First-principles data

C4 Ta1 Ti2 W1 (R3m) | r2SCAN | lattice constant a: 3.090 Å | lattice constant c: 30.29 Å | density: 10.11 g/cm³ | mean distance to the nearest neighbour: 2.178 Å
silver dicyanamide (Pnma), under biaxial strain of -1% in the (001) plane | PBEsol (remark: without LO-TO splitting) | highest zone-center phonon frequency: 2337 cm⁻¹
Ag1 Ca1 Si2 Zn1 (I-4m2), under biaxial strain of +3% in the (001) plane | HSE06 (remark: doubtful) | energy relative to the unstrained cell: 14.84 meV/atom
ordered InAs0.2Sb0.8 (I-4m2) | HSE06 | theoretical smallest direct gap: 0.178 eV
Hf4CoAg (P4/mmm) | LDA | net magnetic moment: 0.03 μB per atom
ordered K0.4Li0.6I (C2/m), shear strain of +3.6% between the [001] and [010] directions | LDA | theoretical band gap: 3.98 eV
alpha′-Ag3In (Pm-3m) | PBEsol | resistivity at 300 K: 5.1 μΩ cm
Ba1 Ge1 Zn1 (P6_3/mmc) | HISS | volume: 27.7 Å³ per atom [experiment: volume 27.68 Å³/atom (diffraction)]
ordered PbHgS0.5Te1.5 (R3m) | optB88-vdW | theoretical band gap: 0.00 eV
Pb3 Si3 Sn2 (R3m) | SevenNet-0 (machine-learned potential) (remark: without LO-TO splitting) | highest zone-center phonon frequency: 475 cm⁻¹
As1 Be1 Cs1 (P-6m2) | LDA (remark: doubtful: it includes the strain energy of another functional's geometry) | energy relative to the C2/m structure: 81.78 meV/atom
Cr2 P1 Si1 Y1 (I4mm) | TM (remark: not the ground state) | net magnetic moment: 0.39 μB per atom